DFT results

When Hg$_{2}$ZnSSe$_{2}$ (Cmc2$_{1}$) is calculated with PET-MAD-S 1.6+D3(BJ) (machine-learned potential), the atomic volume is 25.5 Å³/atom.
We ran vdW-DF on Mg$_{2}$Si (Fm$\bar{3}$m) and found that its atomic volume is 22.2 Å³/atom. In the lab, it shows a volume of 21.34 Å³/atom (diffraction).
We ran HSE06 hybrid DFT on Bi$_{2}$AcLi$_{3}$ (P$\bar{3}$m1) and found that its atomic volume is 25.7 Å³/atom.
We ran DFT (PBEsol) on the barium calcium titanium oxide BaCaTi2O6 (Pmm2) and found that its atomic volume is 12.1 Å³/atom.
When ZnHf$_{2}$C (R$\bar{3}$m) is calculated with r²SCAN+D3(BJ), the atomic volume is 15.8 Å³/atom.
We ran r²SCAN+D3(BJ) on Nb$_{2}$Sn$_{2}$PtS$_{10}$ (Cm) and found that its atomic volume is 21.8 Å³/atom.
We ran MACE-MPA-0 (machine-learned potential) on TaMnRh6 (P4/mmm) and found that its atomic volume is 14.6 Å³/atom.
When CuInTlCl$_{2}$Br$_{2}$ (Cmcm) is calculated with PET-OMAD-S (machine-learned potential), the atomic volume is 25.3 Å³/atom.
When SnGeS$_{2}$Se$_{2}$ (P222) is calculated with rVV10, the atomic volume is 29.3 Å³/atom.
When ZrNb2N (P4/nmm) is calculated with DFT (PBEsol), the atomic volume is 15.0 Å³/atom.
When Ni$_{3}$P (Cmcm) is calculated with r2SCAN meta-GGA, the atomic volume is 10.7 Å³/atom. Experiment gives Ni3P (I-4) a volume of 10.98 Å³/atom (diffraction).
When Al$_{2}$GaIn$_{3}$Te$_{6}$ (Cm) is calculated with rev-vdW-DF2, the atomic volume is 33.3 Å³/atom.